Calculated properties

When orthorhombic Ba2YInTe5 in Cmc21 (geometry from r2SCAN plus rVV10 nonlocal correlation) is calculated with r²SCAN+rVV10's gap plus its shift to 300 K, by r²SCAN's harmonic phonons, and in part a learned potential's expansion of a structure that it relaxed and DFT didn't, the calculated E_gap is 0.89 eV. In experiments on Ba2YInTe5 (Cmc21), the band gap is 1.36 eV (powder, diffuse reflectance).
We ran revPBE+D3 on orthorhombic Na2W2O7 in Cmce (remark: D3 may have made this false) and found that its ε(0) is 9.2. Measurements on it find a static permittivity of 8.1 (ceramic, microwave frequency).
We ran DFT-HSE06 on KBaB5O9 in P21/c and found that its atomic volume is 12.7 Å3/atom. Experimentally, it has a volume of 12.29 Å³/atom (296 K, diffraction).
We ran r²SCAN+rVV10 with independent particles and HSE06's gap on trigonal BiTeI in P3m1 (geometry from r2SCAN plus rVV10 nonlocal correlation) and found that its ε_inf is 11.3. Measurements on BiTeI (P3m1) find an electronic permittivity of 19 (in the basal plane).
We ran BEEF-vdW on hexagonal Nd3Ni13B2 in P6/mmm (remark: 4f moments left out) and found that its magnetization M is 0.08 Bohr magnetons per atom. When Nd3Ni13B2 (phase not stated) is measured, the saturation moment per atom is 0.381 μB (4.2 K, at 9 T).
When Heusler Ru2TiSn in Fm-3m is calculated with vdW-DF2, the formation energy per atom is -0.41 eV atom⁻¹.
We ran DFT-r2SCAN on paraguanajuatite (Bi2Se3) and found that its unit cell dimension a is 4.164 angstrom and its cell parameter along the c axis is 30.283 angstrom. When it is measured, a = 4.14, c = 28.7 Å (tetradymite, 298 K).
When cubic BaSnO3 (single point on the r2SCAN geometry) is calculated with an optimally tuned hybrid with spin-orbit coupling, the calculated E_gap is 3.12 eV. As measured, it has a band gap of 2.95 eV (cubic perovskite, single crystal, optical transmission).
We ran rev-vdW-DF2 on pyrite-type MnTe2 and found that its formation energy per atom is -0.13 eV atom⁻¹. In experiments on MnTe2 (Pa-3), the formation enthalpy is -124.7 kJ/mol (powder, 298 K, EMF with liquid electrolyte).
We ran DFT-r2SCAN on weissbergite (TlSbS2) and found that its cohesive energy (Ec) is 3.04 eV atom⁻¹.
When rhombohedral B4C is calculated with DFT-r2SCAN, the formation energy per atom is -0.05 eV atom⁻¹. As measured, it has a formation enthalpy of -17.1 kcal/mol (298 K).
When Heusler Pd2ZrAl in Fm-3m is calculated with DFT-PBEsol, the unit cell dimension a is 6.384 angstrom. Experimentally, Pd2ZrAl (Fm-3m) has a = 6.394 Å (polycrystal, powder X-ray diffraction).
When cubic BaF2 is calculated with PBE+D3, the formation energy per atom is -3.96 eV atom⁻¹. Experiment gives BaF2 (Fm-3m) a formation enthalpy of -1207.1 kJ/mol (298 K).
We ran r²SCAN+rVV10, corrected for spin-orbit coupling on KTP-type TlTiO(PO4) and found that its calculated E_gap is 2.95 eV.
When olivine-type LiNiPO4 is calculated with r²SCAN+D3, the unit cell dimension a is 9.959 angstrom, the unit cell dimension b is 5.814 angstrom and the cell parameter along the c axis is 4.652 angstrom. In experiments on LiNiPO4 (Pnma), a = 10.033, b = 5.857, c = 4.679 Å (powder X-ray diffraction, on the paper's own axes).
We ran DFT-PBEsol on orthorhombic NiSO4 in Cmcm and found that its formation energy per atom is -1.18 eV atom⁻¹. Measurements on it find a formation enthalpy of -213.6 kcal/mol (298 K, dissociation pressure).
We ran HSEsol on orthorhombic Cs2CuNbSe4 in Fddd and found that its unit cell dimension a is 5.745 angstrom, its unit cell dimension b is 14.543 angstrom and its cell parameter along the c axis is 25.330 angstrom. When it is measured, a = 5.804, b = 14.486, c = 25.418 Å (293 K, X-ray diffraction, on the paper's own axes).
We ran OFR2 on MgCu2-type CaAl2 and found that its atomic volume is 20.9 Å3/atom. In experiments on it, the volume is 21.49 Å³/atom (diffraction).
We ran r²SCANh on α-P4S3 in Pnma and found that its calculated E_gap is 3.53 eV.
We ran MS2 on α-Cr2O3 (remark: in its own antiferromagnetic order) and found that its magnetization M is 0.00 Bohr magnetons per atom.
We ran HSEsol on orthorhombic NaBaP3O9 in P212121 and found that its calculated minimum vertical gap between the valence and conduction bands is 7.49 eV.
When ZnTe is calculated with DFT (LDA), the ε(0) is 11.3. When it is measured, the static permittivity is 10.1 (zincblende, single crystal, clamped).
When frohbergite (FeTe2) is calculated with revPBE, the atomic volume is 21.7 Å3/atom. Measurements on it find a volume of 21.44 Å³/atom (diffraction).
We ran r²SCAN+rVV10 on farringtonite Mg3(PO4)2 and found that its atomic volume is 12.0 Å3/atom. When it is measured, the volume is 12.18 Å³/atom (diffraction).